DFT results

MN15 run on LiCd2AlSe4 [I-42m] finished: theoretical smallest direct gap = 3.819 eV
r2SCAN0 run on SrFI [P4/nmm] finished: theoretical smallest direct gap = 6.588 eV
HSE06 run on HfPb2GeO8 [Imm2] finished: theoretical smallest direct gap = 1.773 eV
DD-RSH-CAM run on elpasolite Cs2KInF6 finished: theoretical smallest direct gap = 11.71 eV
r2SCAN run on Na2SrGeBr6 [R3] finished: theoretical smallest direct gap = 4.003 eV
DD-r2SCANH run on SrO3 [Aea2], on the lattice of CaO3 finished: theoretical smallest direct gap = 6.441 eV
DD-RSH-CAM run on 33R-SiC, (0001) biaxial strain, ε_∥ = +3%, ε_⊥ = 0 (remark: doubtful: the result may have an error that comes from the set-up or the analysis) finished: theoretical smallest direct gap = 5.243 eV [measured: unstrained SiC (3C, F-43m): smallest direct gap = 6.0 eV (298 K)]
HSE06 run on Mg2C [Fm-3m], -1.5% biaxial strain in the (001) plane finished: theoretical smallest direct gap = 2.559 eV, energy relative to the unstrained cell = 5.765 meV/atom, mean in-plane stress, positive in tension = -4.806 GPa
DD-PBE0 run on LiZn2GaSe4 [I-42m] finished: theoretical smallest direct gap = 2.674 eV
HSE06 run on KAlTe2 [C2], with the lattice vectors of KAlSe2 finished: theoretical smallest direct gap = 2.474 eV
B3PW91 run on CdTlPSe [R3m], with the lattice vectors of CdInPSe finished: theoretical smallest direct gap = 0.710 eV
HSE06 run on BaHBrCl [Pm] finished: theoretical smallest direct gap = 6.306 eV
HSE06 run on ScGaAl2N4 [P-42m], +1% (001) biaxial strain finished: theoretical smallest direct gap = 4.600 eV
WC run on Ba2AlNbO6 [Fm-3m], +2.4% uniaxial strain along [111] finished: theoretical smallest direct gap = 2.912 eV
LDA run on SrCdAsI [R-3m], +2% biaxial strain in the (0001) plane, other dimensions held finished: theoretical smallest direct gap = 0.367 eV
DD-RSH-CAM run on ScCu2YO4 [P-3m1], on the lattice of ScCu2InO4 finished: theoretical smallest direct gap = 4.858 eV
GLLB-SC run on GaAl5P6 [C222] finished: theoretical smallest direct gap = 2.766 eV
MS1 run on SnSiO4 [P2221] finished: theoretical smallest direct gap = 3.212 eV
LC-ωPBE run on Se [C2/m], at 1 GPa finished: theoretical smallest direct gap = 5.219 eV [measured: Se (P3221) at ambient pressure: smallest direct gap = 1.95 eV (at an unstated temperature)]
PBEsol run on two-layer pseudowollastonite (CaSiO3), (001) biaxial strain, ε_∥ = +2%, ε_⊥ = 0 finished: theoretical smallest direct gap = 4.667 eV
DD-r2SCANH run on beta-CuCNS [P63mc], [0001]–[1-100] shear strain: +1.8% finished: theoretical smallest direct gap = 4.303 eV [measured: CuCNS (rhombohedral beta-CuCNS, R3m): smallest direct gap = 3.84 eV (film, UV-vis absorption)]
HSE06 run on SrCd2O3 [Immm] finished: theoretical smallest direct gap = 1.973 eV
GW (G0W0@HSE06) run on NaH3N3C3O3Cl [R3m], (0001) biaxial strain, ε_∥ = -2.25%, ε_⊥ = 0 (remark: doubtful: the step to a band edge, which was taken from another method's bands, may not hold here) finished: theoretical smallest direct gap = 8.972 eV
HSE06 run on PbO [I4/m] finished: theoretical smallest direct gap = 2.385 eV [measured: PbO (P4/nmm): smallest direct gap = 2.84 eV (300 K, optical absorption)]